DFT results

When the point defect Ga_{Al} (next to 5 Al) in tetragonal BaRhAl6 in P4/mmm (1 in 24) is calculated with r2SCAN meta-GGA, the unit-cell edge length a is 4.361 Å, the cell length c is 8.575 Å, the doped-site bond distance d_avg, averaged over the 5 nearest neighbours is 2.680 Å and the volume change per atom is -0.425 %.
We ran r2SCAN meta-GGA on tetragonal Ni2InZn in I4/mmm and found that its unit-cell edge length a is 4.231 Å, its cell length c is 5.996 Å, its density ρ is 9.209 g cm⁻³, its nearest-neighbor distance averaged over all atoms is 2.593 Å and its mean bond length at the In site for 12-fold coordination is 2.726 Å.
We ran MS1 on the (100) surface of LaAu2GaSn in P4/nmm (4.5 Å film) (remark: doubtful: it includes the strain energy of another functional's geometry) and found that its surface energy γ is 0.9 J/m2.
We ran MS0 on a (010)-oriented orthorhombic ZrTi2WN2 surface in Amm2 (6.9 Å film) and found that its electronic DOS in a window of about ±0.2 eV centered on the Fermi energy is 0.722 states/eV per atom.
We ran SevenNet-0 (machine-learned potential) on a (001)-oriented orthorhombic HfCoSi surface in Pnma (7.0 Å film) and found that its surface energy γ is 2.3 J/m2.
When the point defect Te_{Sb} (10-fold site) in orthorhombic RbKAuSb in Amm2 (1 in 8) is calculated with DFT (PBEsol), the ΔE_sub is -0.2 eV.
When a (11-20)-oriented rhombohedral Ba2NiGe surface in R3m (4.3 Å film) is calculated with DFT (PBEsol), the work function is 2.6 eV.
We ran r2SCAN meta-GGA on the point defect As_{Sb}^0 in tetragonal Ga6AlAs5Sb2 in I-4m2 (28-atom cell, from the pure elements) and found that its defect formation energy is -0.7 eV.
We ran r2SCAN meta-GGA on Pd7SnP2 in Fmmm and found that its unit-cell edge length a is 5.643 Å, its b lattice parameter is 5.646 Å, its cell length c is 19.50 Å, its density ρ is 9.897 g cm⁻³, its nearest-neighbor distance averaged over all atoms is 2.496 Å and its minimum distance between any two atoms is 2.389 Å.
We ran DFT (PBEsol) on monoclinic MgZn5STe2Se3 in Pm and found that its CBM effective mass is 0.12 m0.
When trigonal TlCdAsBr6 in P312 is calculated with r2SCAN+SOC (remark: doubtful: it includes the strain energy of another functional's geometry), the ΔEf is -0.9 eV atom⁻¹.
When a (001)-oriented tetragonal Ir8Pd surface in I4/mmm (7.7 Å film) is calculated with BEEF-vdW, the work function is 5.7 eV.
We ran PBEsol+D3(BJ) on the (100) surface of MgZnO2 in P-4m2 (14.6 Å film) and found that its ionisation energy is 5.5 eV.
We ran r2SCAN meta-GGA on Sb4SiSe4S4 in Imm2 (remark: doubtful) and found that its CBM effective mass is 0.28 m0.
When tetragonal NdOBr in P4/nmm is calculated with DFT (PBEsol) (remark: doubtful), the cell length c is 7.496 Å. In the lab, NdOBr (P4/nmm) shows c = 7.597 Å (PbFCl type).
We ran HSE06 hybrid DFT on a (10-11)-oriented rhombohedral Ta6NbCo6 surface in R-3m (4.2 Å film) and found that its total magnetic moment per atom is 0.4 μB/atom.
We ran optB86b-vdW on a (10-10) film of Mg3Ir2PdIn3 (about 13 Å thick (on the ordered crystal's own axes), with Hg for the outermost In) and found that its electronic DOS in a window of about ±0.2 eV centered on the Fermi energy is 0.469 states/eV per atom.
When a (110)-oriented cubic MgLaCuZn surface in F-43m (12.2 Å film) is calculated with HSE06 hybrid DFT, the work function is 2.9 eV.
When a (010)-oriented monoclinic K2PbSSe surface in P2_1/m (8.6 Å film) is calculated with HSE06 hybrid DFT, the E_vac − E_CBM is 1.4 eV.
When a (100)-oriented monoclinic GaAl2N3 surface in C2/m (12.3 Å film) is calculated with HSE06 hybrid DFT, the calculated direct band gap is 3.281 eV. When GaAl2N3 (alloy, P63mc) is measured, the band gap is 4.87 eV (film, optical transmittance and reflectance).
We ran DFT-LDA on a Br-on-As substitution in NiAs-type aluminium arsenide (on 1 of 24 sublattice sites) and found that its electronic DOS in a window of about ±0.4 eV centered on the Fermi energy is 0.198 states/eV per atom.
When a (100)-oriented tetragonal BaSe2S surface in P-42_1m (7.1 Å film) is calculated with mTASK, the ionisation energy is 5.4 eV.
We ran DFT (PBEsol) on a two-dimensional structure of rhombohedral PbAt2 in R-3m (3 layers) and found that its calculated direct band gap is 1.681 eV.
When a (110)-oriented monoclinic Hf2Co4Ga3 surface in C2/m (11.1 Å film) is calculated with r2SCAN meta-GGA (remark: doubtful: the cells may be in different spin or electronic states, so their differences needn't come from the stated change), the total magnetic moment per atom is 0.3 μB/atom.